Simulation summary

crystal & space group & case & method & result & experiment \\
\hline
triclinic gadolinium metaborate & No. 2 & - & HSE06, on the structure from r2SCAN & electronic permittivity 2.78 & - \\
ZrN & P63/mmc & - & r2SCAN+rVV10 & bulk modulus 265 GPa & ZrN (Fm-3m): bulk modulus 216 GPa (single crystal, from measured single-crystal elastic constants) \\
monoclinic (S$_4$)(S$_6$)(As$_4$O$_6$)$_2$ & No. 8 & - & HSE06+D3 & volume 20 Å³ per atom & - \\
rhombohedral YBiZrO$_5$ & No. 160 & (11$\bar{2}$0) surface plane & r2SCAN+rVV10 & surface energy 0.9 J/m² & - \\
scheelite-type strontium molybdate & No. 88 & - & DFT-r2SCAN & shear modulus 36 GPa; Young's modulus 92 GPa & shear modulus 36.37 GPa (298 K, Hill average from single-crystal elastic constants, ultrasonic pulse), Young's modulus 87 GPa \\
trigonal ZnBeTe$_2$ & No. 156 & - & DFT-HSE06 & theoretical least direct gap 2.61 eV & - \\
orthorhombic LaAsF & No. 64 & - & DFT-HSE06 & theoretical band gap 0.5 eV & - \\
MnTaTe & F-43m & (110) surface, no spin & r2SCAN+rVV10 & work function 3.9 eV & - \\